DFT results

hybrid DFT (HSE06) run on magnesium germanium diarsenide (MgGeAs2) (I-42d, no. 122), pressurized to 1 GPa finished: volume strain εV = -1.584 %
DFT (r2SCAN) run on YMg2SbO6 (R3, no. 146), sheared by +3.6% between the [0001] and [1-100] axes finished: average electron effective mass = 0.46 m_e
DFT (r2SCAN) run on ScNa2SbTe4 (P2/m, no. 10) finished: B0 = 33 GPa
SCAN+rVV10 run on Ga6NP5 (P3m1, no. 156) finished: average volume per atom = 18.6 A^3/atom
r2SCAN+D3(BJ) run on HfTa2S2Se4 (P3m1, no. 156), pressurized to 3 GPa finished: DOS within ~0.2 eV of EF = 0.537 states/eV per atom
PET-OMat-S (machine-learned potential) run on SeS2 (P-3m1) (remark: doubtful: it includes the strain energy of another functional's geometry) finished: ΔE (vs. R-3m phase) = 4.99 meV/atom
PET-OMat-S (machine-learned potential) run on MnPt2Ni4 (C2/m) (remark: without LO-TO splitting) finished: highest Γ-point phonon frequency = 268 cm-1
hybrid DFT (HSE06) run on orthorhombic dichromium boride, (001) in-plane biaxial strain of +1.2% finished: average volume per atom = 9.2 A^3/atom [lab value: unstrained Cr2B (I4/mcm): volume 9.67 Å³/atom (diffraction)]
PET-OMAD-S (machine-learned potential) run on InNiPtMg (F-43m, no. 216), +1% uniaxial strain parallel to [111] finished: strain energy per atom = 0.861 meV/atom, uniaxial stress (tension positive) = 1.763 GPa
DFT (r2SCAN) run on WY6O12 (R-3, no. 148), pressurized to 4 GPa finished: average volume per atom = 13.2 A^3/atom [lab value: WY6O12 (R-3) at ambient pressure: volume 13.45 Å³/atom (diffraction)]
SOGGA11 run on Pt2SnS2Se4 (P3m1, no. 156), +0.75% uniaxial strain parallel to [0001] (remark: doubtful: the gap is so narrow that the bands may be crossed or inverted) finished: theoretical minimum vertical band gap = 0.930 eV
DFT (PBEsol) run on ZrMoWO8 (Cm), at 12 GPa finished: mass density = 6.448 g/cm³, average nearest-neighbor distance = 1.795 Å, shortest Zr nearest-neighbour distance = 2.020 Å, longest Zr bond length in the first coordination shell = 2.073 Å, volume strain εV = -29.33 %
DFT (PBEsol) run on SnInPd4Mn2 (R-3m, no. 166), (10-10)-layered antiferromagnetic order finished: total magnetic moment per atom = 0.00 μB/atom
OFR2 run on CaAg2Si2 (I4/mmm), +1.2% biaxial strain in the (100) plane finished: DOS within ~0.2 eV of EF = 0.289 states/eV per atom
PET-OMat-S (machine-learned potential) run on ZnPtRhHf (I-4m2, no. 119) finished: lowest zone-centre optic mode frequency (negative when imaginary) = 122.5 cm-1
DFT (r2SCAN) run on SnV (P6/mmm, no. 191), (10-10) in-plane biaxial strain of +2% finished: average volume per atom = 20.3 A^3/atom
hybrid DFT (HSE06) run on MoBa3O6 (C2/m, no. 12), sheared by +4.5% between the [100] and [010] axes finished: average electron effective mass = 0.81 m_e
PET-OMat-S (machine-learned potential) run on GdRhP (I41md) finished: B0 = 119 GPa
SCAN run on AlRuZr4C2 (P-6m2, no. 187) finished: DOS within ~0.2 eV of EF = 0.607 states/eV per atom
DFT (PBEsol) run on Ba2SrAl2SnSe9 (P-3m1) finished: DOS within ~0.4 eV of EF = 0.560 states/eV per atom
DFT (PBEsol) run on Zr4NiPdGe2Si2 (Cm) finished: average volume per atom = 16.6 A^3/atom
DFT (PBEsol) run on Al7Co2Ru2 (C2/m, no. 12) finished: average volume per atom = 13.8 A^3/atom
DFT (PBEsol) run on MoGa (I41/amd), on the lattice of CrGa finished: average nearest-neighbor distance = 2.434 Å, average nearest-neighbor distance at the 9-coordinate Mo site = 2.696 Å
DFT (r2SCAN) run on Cu2ZnSiS4 (Pmn21), +0.75% uniaxial strain along [001] finished: E_onset (α = 10 μm⁻¹) = 3.197 eV, R at 589 nm = 23.55 %, optical constant n at 589 nm = 2.885, absorption index k at 589 nm = 0.047, optical constant n at 193 nm = 2.570, absorption index k at 193 nm = 1.573